Calculated properties

mercury selenide (No. 154)
functional: PBEsol
remark: doubtful: two programs disagree under PBEsol
mean electron mass: 1.15 electron masses
experiment: HgSe (zinc blende, F-43m): electron mass 0.03 m_e

HgB2GeO6 (No. 148), -0.75% (11-20) biaxial strain
functional: PBEsol
mean electron mass: 0.47 electron masses

chalcopyrite copper aluminum ditelluride
functional: HSE06
mean electron mass: 0.14 electron masses

bismuth tungstate (No. 12), uniaxially strained by -3% along [010]
functional: r2SCAN
mean electron mass: 1.22 electron masses

IrC6N6H3 (No. 162)
functional: r2SCAN
mean electron mass: 1.16 electron masses

zinc telluride
functional: SG4
mean electron mass: 0.09 electron masses
experiment: electron mass 0.13 m_e

ordered ZnSn0.5Ge0.5N2 (No. 31)
functional: r2SCAN
mean electron mass: 0.13 electron masses

Ge4SSe2Te (Pm)
functional: TASK
mean electron mass: 0.30 electron masses

Bi2CN2O2 (No. 194)
functional: PBEsol
remark: doubtful
mean electron mass: 0.66 electron masses

ordered Al0.5Ga0.5NbO4 (No. 8), uniaxially strained by +1% along [001]
functional: r2SCAN
remark: doubtful
mean electron mass: 1.44 electron masses

ordered Sr2Zn0.5Cd0.5Si2OS6 (No. 81), uniaxially strained by +1% along [100]
functional: PBEsol
mean electron mass: 0.35 electron masses

Cs2Ag2ZrSe4 (No. 21)
functional: GAM
mean electron mass: 0.36 electron masses

IrN2 (P21/c), -0.75% biaxial strain in the (100) plane
functional: HSE06
mean electron mass: 1.51 electron masses

chalcopyrite zinc silicon phosphide, -0.8% (110) biaxial strain
functional: PBEsol
mean electron mass: 0.34 electron masses
experiment: unstrained ZnSiP2 (I-42d): electron mass 0.4 m_e (single crystal)

Sc3YGaN5 (No. 44)
functional: r2SCAN
remark: doubtful
mean electron mass: 0.31 electron masses

PbTiO3 (Amm2)
functional: PBEsol
mean electron mass: 0.82 electron masses